- AlB2-type ScB2 in P6/mmm, +0.8% biaxial strain in the (10-10) plane: PBEsol lattice constant c 3.511 Å, density 3.697 g/cm³, mean distance to the nearest neighbour 2.039 Å, shortest distance from B to its first shell of neighbours 1.801 Å, longest distance from B to its first shell of neighbours 1.815 Å, strain normal to the (10-10) plane -0.187 %; vs measured: unstrained ScB2 (AlB2 type, P6/mmm): a = 3.146, c = 3.517 Å, density = 3.67 g/cm³ (298 K)
- BaAu2 in #191, -0.5% (10-10) biaxial strain: PBEsol lattice constant c 4.107 Å, density 10.87 g/cm³, mean distance to the nearest neighbour 2.982 Å, shortest distance from Au to its first shell of neighbours 2.758 Å, longest distance from Au to its first shell of neighbours 2.759 Å, strain normal to the (10-10) plane 0.540 %; vs measured: unstrained BaAu2 (P6/mmm): a = 4.804, c = 4.119 Å (diffraction)
- tetragonal PbTiO3 in #99: PBEsol (remark: doubtful) lattice constant c 4.257 Å; vs measured: a = 3.896, c = 4.136 Å (tetragonal perovskite type)
- hcp La in P63/mmc, -0.75% biaxial strain in the (10-10) plane: r2SCAN lattice constant c 5.963 Å, density 6.141 g/cm³, mean distance to the nearest neighbour 3.706 Å, shortest distance from La to its first shell of neighbours 3.706 Å, longest distance from La to its first shell of neighbours 3.826 Å, strain normal to the (10-10) plane 0.560 %; vs measured: unstrained La (α-La type, P63/mmc): density = 6.15 g/cm³ (298 K)
- gamma-MoC in #187, +1.5% strain applied along the [11-20] axis: PBEsol lattice constant c 2.800 Å, density 8.753 g/cm³, mean distance to the nearest neighbour 2.178 Å, shortest distance from C to its first shell of neighbours 2.178 Å, longest distance from C to its first shell of neighbours 2.189 Å, mean transverse strain -0.336 %; vs measured: unstrained MoC (WC type, P-6m2): density = 8.774 g/cm³ (298 K, theoretical, from lattice constants); unstrained MoC (simple hexagonal, P-6m2): a = 2.9, c = 2.81 Å
- GeSiC2 in #115, -1% (100) biaxial strain: PBEsol lattice constant c 4.408 Å, density 4.751 g/cm³, mean distance to the nearest neighbour 1.901 Å, shortest distance from Ge to its first shell of neighbours 1.951 Å, longest distance from Ge to its first shell of neighbours 1.960 Å, strain normal to the (100) plane 0.353 %
- scheelite SrWO4: PBEsol (remark: doubtful) lattice constant c 11.85 Å; vs measured: a = 5.4, c = 11.9 Å (tetragonal)
- AlB2-type YB2, +1.5% (10-10) biaxial strain: PBEsol lattice constant c 3.878 Å, density 5.046 g/cm³, mean distance to the nearest neighbour 2.149 Å, shortest distance from B to its first shell of neighbours 1.871 Å, longest distance from B to its first shell of neighbours 1.915 Å, strain normal to the (10-10) plane -0.510 %; vs measured: unstrained YB2 (AlB2 type, P6/mmm): a = 3.29, c = 3.835 Å, density = 5.07 g/cm³ (calculated from lattice constants, X-ray density)
- B3N2As in #119, -3% strain applied along the [100] axis: PBEsol lattice constant c 12.23 Å, density 4.715 g/cm³, mean distance to the nearest neighbour 1.675 Å, shortest distance from As to its first shell of neighbours 1.942 Å, longest distance from As to its first shell of neighbours 1.958 Å, mean transverse strain 0.448 %
- KO3Br in #160, at 3 gigapascals: r2SCAN (remark: doubtful) lattice constant c 7.747 Å; vs measured: KO3Br (KO3Br type, R3m) at ambient pressure: a = 6.015, c = 8.142 Å
- ZnSiN2 in #166, -2% (11-20) biaxial strain: PBEsol lattice constant c 14.58 Å, density 6.096 g/cm³, mean distance to the nearest neighbour 1.944 Å, shortest distance from N to its first shell of neighbours 1.875 Å, longest distance from N to its first shell of neighbours 1.916 Å, strain normal to the (11-20) plane 0.978 %
- MgZnO2 in #166, -1.6% strain applied along the [1-100] axis: PBEsol lattice constant c 14.67 Å, density 5.338 g/cm³, mean distance to the nearest neighbour 2.087 Å, shortest distance from O to its first shell of neighbours 2.081 Å, longest distance from O to its first shell of neighbours 2.149 Å, mean transverse strain 0.450 %